Calculated properties

| Crystal | Space group | System | Functional | Remark | Result | measured |
|---|---|---|---|---|---|---|
| monoclinic MoReSe4 | Cm | sheet, 1 layer | rev-vdW-DF2 | - | work function 4.41 eV | - |
| Mg3Au | P63/mmc | (0001) surface, 8.5 Å film | PBEsol | - | mean nearest-neighbour (NN) spacing 2.745 Å; film thickness t from the outermost nuclear positions 6.892 Å; minimum nearest-neighbour distance 2.686 Å | - |
| monoclinic HfGeZrTiO8 | P2 | - | r2SCAN+D3(BJ) | - | modulus of rigidity (Hill average) 55.01 GPa; Hill Young's modulus EH 150.9 GPa; highest Gamma-point phonon wavenumber of the calculated cell 838.5 cm-1; alloy formation enthalpy from the C222 parent compounds Hf2ZrTiO8 and Ge2ZrTiO8 9.290 meV per atom; Poisson's ratio (Voigt–Reuss–Hill average) 0.372; aggregate compressional wave velocity VP 6.838 km s⁻¹ | - |
| GaP | P3m1 | - | PBE0 | - | computed largest spacing between adjacent energy levels near the Fermi level 3.088 eV; computed highest occupied to lowest unoccupied eigenvalue gap 3.088 eV | GaP (phase not stated): band gap = 2.2 eV (indirect, at 0 or 4 K) |
| ecandrewsite (ZnTiO3) | - | (0001) surface, 4.6 Å film | PW91 | doubtful: it includes the strain energy of another functional's geometry | surface energy γ 0.59 J/m^2 | - |
| monoclinic GaAl5P6 | Cm | neutral missing P atom (VP) (site 5 of 6), 36-atom cell, from the pure elements | rSCAN | doubtful: it includes the strain energy of another functional's geometry | formation energy E_f 4.63 eV | - |
| CdIn2 | C2/m | (001) surface, 7.6 Å film | PET-OMAD-S (machine-learned potential) | doubtful | surface energy γ 0.36 J/m^2 | - |
| triclinic Al2TaNbN4O2 | P1 | C incorporated on the N sublattice (CN) (site 3 of 4), 1 in 12 | PBEsol | - | substitution energy E_sub 4.21 eV | - |
| lithium niobite (LiNbO2) | - | F incorporated on the O sublattice (FO), 1 in 16 | r2SCAN | doubtful | net spin magnetic moment per cell 0.125 μ_B; largest local spin magnetic moment μ_spin 0.018 μ_B | - |
| Ag | Fm-3m | (001) surface, 12.2 Å film | PBEsol | - | mean nearest-neighbour (NN) spacing 2.848 Å; film thickness t from the outermost nuclear positions 10.09 Å; minimum nearest-neighbour distance 2.839 Å | - |
| orthorhombic TiSi(0 1 0) | Cmmm | 4.1 Å film | PBEsol | - | surface energy γ 1.28 J/m^2 | - |
| monoclinic In4GaP5 | Cm | neutral Ga-on-P antisite (GaP) (site 2 of 5), 30-atom cell, from the pure elements | PET-OMat-S+D3(BJ) (machine-learned potential) | - | formation energy E_f 2.10 eV | - |
| trigonal CoAl2 | P-3m1 | - | LDA | - | density of states N(E) averaged over approximately EF ± 0.4 eV 0.682 states/eV per atom; DOS spin polarization near EF -6.64 %; largest local spin magnetic moment μ_spin 0.306 μ_B | - |
| trigonal Ga4B2P5Sb | P3m1 | neutral P-on-B antisite (PB) (site 2 of 2), 36-atom cell, from the pure elements | PET-OMAD-S (machine-learned potential) | - | formation energy E_f 0.55 eV | - |
| trigonal InGa2SbAs2 | P3m1 | neutral Ga-on-As antisite (GaAs) (next to 3 Ga and 1 In), 24-atom cell, from the pure elements | MACE-MPA-0 (machine-learned potential) | - | formation energy E_f 0.87 eV | - |
| 3C-SiC | F-43m | (110) surface, 9.2 Å film, hydrogen-capped | GLLB-SC | - | computed bandgap energy 3.47 eV | bulk SiC (3C, F-43m): band gap = 2.2 eV (bulk) |
| rhombohedral Sb2Se2Te | R3m | sheet, 1 layer | HSE06 | doubtful | conduction band minimum below the vacuum level 4.07 eV | - |
| CuPt-type InAlP2(11-20) | - | 6.0 Å film | PBE0@PBE | - | computed minimum direct band gap 1.909 eV | In0.5Al0.5P (zincblende random alloy, F-43m): smallest direct gap = 2.6 eV (film, low-temperature optical absorption) |
| cubic Ge3N4 | I-43d | C incorporated on the N sublattice (CN), 1 in 16 | PBE | - | lattice parameter a 6.897 Å; mean dopant-site bond length (CN = 3) 1.917 Å; relative variation of the volume per atom 1.046 % | - |
| cubic ThS(1 1 0) | Fm-3m | 6.0 Å film | r2SCAN | - | mean nearest-neighbour (NN) spacing 2.801 Å; film thickness t from the outermost nuclear positions 4.152 Å; minimum nearest-neighbour distance 2.733 Å | - |
| tetragonal RuCuAl2(1 1 0) | P4/mmm | 8.6 Å film | PBEsol | - | work function 4.83 eV | - |
| monoclinic Li2VMoO4(0 1 0) | C2/m | 6.9 Å film | PBEsol | - | density of states N(E) averaged over approximately EF ± 0.2 eV 0.250 states/eV per atom; DOS spin polarization near EF 17.83 %; largest local spin magnetic moment μ_spin 0.555 μ_B | - |
| Li2GaPTe | - | (110) film, about 10 Å thick (on the ordered crystal's own axes) | r2SCAN | - | density of states N(E) averaged over approximately EF ± 0.2 eV 0.220 states/eV per atom | - |
| WMo3N4 | P-6m2 | (11-20) surface, 4.3 Å film | PBEsol | - | density of states N(E) averaged over approximately EF ± 0.2 eV 0.480 states/eV per atom | - |
| orthorhombic TlF | Pbcm | sheet, 3 layers | rev-vdW-DF2 | - | energy of cleavage 0.23 J/m^2 | - |
| η-AuSn4 | Ccce | - | r2SCAN | - | cell volume per atom 25.5 Å³/atom | AuSn4 (Aea2): volume = 24.84 Å³/atom (diffraction) |
| Ga2AlAs2Sb | P3m1 | (11-20) surface, 6.3 Å film | optB88-vdW | - | computed minimum direct band gap 0.514 eV | - |
| rhombohedral NiCoO2 | R-3m | - | PBE | - | Fermi velocity averaged over the Fermi surface 2.754 10⁵ m/s | - |
| orthorhombic MnCoPdNi(1 1 0) | Pmm2 | 8.5 Å film | r2SCAN | - | density of states N(E) averaged over approximately EF ± 0.2 eV 0.632 states/eV per atom; DOS spin polarization near EF -52.76 %; largest local spin magnetic moment μ_spin 3.898 μ_B | - |
| Sb3As5O12 | P1 | - | PBE+D3(BJ) | - | crystallographic density Dx 4.696 g/cm³; mean nearest-neighbour (NN) spacing 1.854 Å; lattice parameter a 4.527 Å; cell parameter along the c axis 13.19 Å; average distance between As and its 3 nearest neighbours 1.838 Å; average distance between Sb and its 3 nearest neighbours 2.017 Å | - |
| orthorhombic W2SSe3 | Pmn2_1 | sheet, 3 layers | r2SCAN+D3(BJ) | - | mean nearest-neighbour (NN) spacing 2.468 Å; geometric thickness (center to center of the outermost atoms) 16.36 Å; avg. interlayer spacing 6.490 Å | - |
| monoclinic Sc2O3(1 0 0) | C2/m | 5.6 Å film | PBEsol | - | surface energy γ 0.92 J/m^2 | - |